Simulation summary

DFT (PBEsol) gives TaTiGe2Si2 (No. 38) a bulk modulus of 155 GPa.
SG4 gives TiIrCoGe (No. 119) a bulk modulus of 237 GPa.
SevenNet-l3i5 (machine-learned potential) gives Sn9C (No. 160) a bulk modulus of 46 GPa.
MACE-MPA-0 (machine-learned potential) predicts that SrYSi (No. 129) has a bulk modulus of 37 GPa.
MACE-MPA-0 (machine-learned potential) gives ScHfIrCu (F-43m) a bulk modulus of 148 GPa.
SevenNet-0 (machine-learned potential) gives MgCdBe4Te6 (No. 156) a bulk modulus of 45 GPa.
DFT (PBEsol) gives Li2InGaS4 (No. 82) a bulk modulus of 43 GPa.
PET-OMAD-S (machine-learned potential) predicts that Lu5ScWO12 (No. 1) has a bulk modulus of 121 GPa.
PET-OMAD-S (machine-learned potential) gives Li2YSbTe3Se (No. 6) a bulk modulus of 35 GPa.
PET-MAD-S 1.6 (machine-learned potential) gives SrCa2PbTe2Se2 (No. 10) a bulk modulus of 43 GPa.
DFT (r2SCAN) predicts that AgTlTe (No. 62) has a bulk modulus of 39 GPa.
SevenNet-0 (machine-learned potential) predicts that Y3PtGa3Si2 (No. 189) has a bulk modulus of 83 GPa.
DFT (PBEsol) gives K2NaH2F (No. 8) a bulk modulus of 21 GPa.
PET-OMAD-S (machine-learned potential) predicts that orthorhombic CdP2 has a bulk modulus of 62 GPa.
SevenNet-l3i5 (machine-learned potential) gives Hf2TiSiC4 (P3m1) a bulk modulus of 151 GPa.
DFT (r2SCAN) predicts that InGa3Al4P8 (No. 160) has a bulk modulus of 86 GPa.
DFT (PBEsol) predicts that W2Mo4RuRh (No. 47) has a bulk modulus of 299 GPa.
MACE-MPA-0 (machine-learned potential) predicts that CsCl3 (R-3m) has a bulk modulus of 11 GPa.
DFT (PBEsol) gives MgZnCd2TeSe3 (Cm) a bulk modulus of 49 GPa.
hybrid DFT (HSE06) gives BaMgCu (No. 129) a bulk modulus of 12 GPa.
DFT (PBEsol) predicts that BeO (P63/m) has a bulk modulus of 173 GPa. When BeO (P63mc) is measured, the bulk modulus is 220.1 GPa (adiabatic).
hybrid DFT (HSE06) predicts that Au4Pb4Bi3Sb (P-43m) has a bulk modulus of 64 GPa.
DFT (PBEsol) predicts that Ca2SiSe2S2 (Cc) has a bulk modulus of 39 GPa.
DFT (PBEsol) gives SrPdCu2 (R-3m) a bulk modulus of 67 GPa.
DFT (PBEsol) predicts that cristobalite-type PNO (No. 24) has a bulk modulus of 49 GPa. Experiment gives PNO (alloy, I-42d) a bulk modulus of 71 GPa (X-ray diffraction in a diamond anvil cell to 48 GPa).
PET-OMAD-S (machine-learned potential) gives MgPbSn2S3Se (No. 6) a bulk modulus of 39 GPa.
PET-OMat-S (machine-learned potential) predicts that Cu2PtAl3 (No. 65) has a bulk modulus of 132 GPa.
PET-MAD-S 1.6 (machine-learned potential) gives MgCd2ZnSe4 (No. 6) a bulk modulus of 50 GPa.
DFT (r2SCAN) predicts that ZrNH (No. 216) has a bulk modulus of 203 GPa.
DFT (PBEsol) gives CaSc2O4 (Fd-3m) a bulk modulus of 144 GPa.
DFT (PBEsol) gives B4PAs2Sb (No. 25) a bulk modulus of 136 GPa.
HISS gives AgMg3Zn2 (Amm2) a bulk modulus of 54 GPa.